DFT results

Within DFT (r2SCAN), W3Te (space group Pm-3n) is found to have a ΔH_f of 0.9 eV atom⁻¹.

tetragonal PbVO₂H (space group #123) was studied in DFT (r2SCAN) (remark: not the ground state), where its ΔH_f equals -1.3 eV atom⁻¹.

AgTlTe (space group P4/nmm) was studied in DFT-PBEsol, where its ΔH_f equals -0.2 eV atom⁻¹. Experimentally, AgTlTe (Pnma) has a formation enthalpy of -63.59 kJ/mol, or -0.2197 eV/atom (298 K, EMF).

Within MS2, trigonal GaAl₅SbAs₅ (space group #156) is found to have a ΔH_f of -0.5 eV atom⁻¹.

Within rev-vdW-DF2, rhombohedral FrRb₂Ag₃P₂ (space group #166) is found to have a ΔH_f of -0.3 eV atom⁻¹.

InAl3P3As (space group R3m) was studied in PET-OMat-S (machine-learned potential), where its ΔH_f equals -0.5 eV atom⁻¹.

Within r2SCAN+D4, B3GaAs4 (space group P3m1) (remark: doubtful: it includes the strain energy of another functional's geometry) is found to have a ΔH_f of 0.0 eV atom⁻¹.

monoclinic ordered Cs₁.₅Rb₀.₅AuP (space group #6) was studied in r2SCAN+D4+SOC, where its ΔH_f equals -0.5 eV atom⁻¹.

cubic Ba₂ZnIn (space group #225) was studied in r2SCAN+D4, where its ΔH_f equals -0.3 eV atom⁻¹.

Within DFT-PBEsol, orthorhombic ordered InSe₀.₅S₀.₅ (space group #31) (remark: doubtful: it relaxed to a cell whose proportions differ from the given one's by over 8%) is found to have a ΔH_f of -0.5 eV atom⁻¹.

MgScInSi (space group Pmmm) was studied in PET-OMat-S (machine-learned potential), where its ΔH_f equals -0.3 eV atom⁻¹.

NiGaAl (space group F-43m) was studied in DFT-PBEsol, where its ΔH_f equals -0.4 eV atom⁻¹.